KCl
functional: PBE
computed smallest direct gap: 5.284 eV
experiment: band gap 8.4 eV (direct)

ZnI2O6 (P21), +1.5% biaxial strain in the (001) plane
functional: PBE0@PBE
computed smallest direct gap: 5.656 eV

Ge3Si5 (Amm2), -2.4% strain along [010], no Poisson relaxation
functional: HSE06@PBE
computed smallest direct gap: 0.894 eV

RbAgBr2 (P-3m1)
functional: PBEsol
computed smallest direct gap: 2.114 eV

GaAlN2 (P3m1), under biaxial strain of -1.5% in the (0001) plane
functional: GW (G0W0 from PBEsol)
computed smallest direct gap: 3.787 eV

Ba3SrO4 (Pm-3m)
functional: HSE06
computed smallest direct gap: 3.513 eV

Nb2O5 (P2/m)
functional: PBEsol
computed smallest direct gap: 2.250 eV
experiment: Nb2O5 (orthorhombic, Pbam): band gap 3.5 eV

BiPb2TaO6 (Amm2)
functional: HSE06
computed smallest direct gap: 2.830 eV

HfZr2SiO8 (C2/m)
functional: LDA+U
computed smallest direct gap: 2.402 eV

WSeTe (P-6m2), under biaxial strain of +1% in the (0001) plane
functional: r2SCAN
computed smallest direct gap: 0.534 eV

BaSrTi2O6 (P4/mmm)
functional: LDA
computed smallest direct gap: 1.905 eV
experiment: BaSrTi2O6 (alloy, Pm-3m): smallest direct gap 3.96 eV (film, optical transmittance)

ScBiAl2O6 (R3)
functional: HSE06
computed smallest direct gap: 3.937 eV

InGaSe2, atomically thin sheet, same cell size and shape as InGaS2
functional: PBE0@PBE
computed smallest direct gap: 3.331 eV

BAlN2 (P3m1)
functional: GW (G0W0 from PBE)
computed smallest direct gap: 6.634 eV

Al3GaS6 (R3)
functional: PBEsol
computed smallest direct gap: 2.140 eV

Sr2HfZrO6 (I4/m)
functional: PBE
computed smallest direct gap: 4.009 eV

ThO2 (Pnma)
functional: PBE0
computed smallest direct gap: 5.826 eV
experiment: ThO2 (Fm-3m): band gap 5.75 eV

cubic LaAlO3, +1.5% [110]/[001] shear strain
functional: PBE0@PBE
computed smallest direct gap: 5.942 eV
experiment: unstrained LaAlO3 (perovskite, R-3c): band gap 5.6 eV

MgCd2Zn3Se6 (P31m)
functional: PBEsol
computed smallest direct gap: 1.125 eV

tetragonal SrZrO3 (I4/mcm), +1.6% uniaxial strain along [001], other dimensions held
functional: HSE06@PBE
computed smallest direct gap: 5.492 eV

MgO (F-43m)
functional: HSE06@PBE
computed smallest direct gap: 5.210 eV
experiment: MgO (Fm-3m): band gap 7.6 eV

Sn2Si3 (R3m)
functional: MS2
computed smallest direct gap: 0.325 eV

CuAu2TeS3I (Cm), same cell size and shape as CuAg2TeS3I
functional: PBE0
computed smallest direct gap: 1.558 eV

ScGaN2 (R-3m)
functional: HSEsol+SOC
computed smallest direct gap: 4.176 eV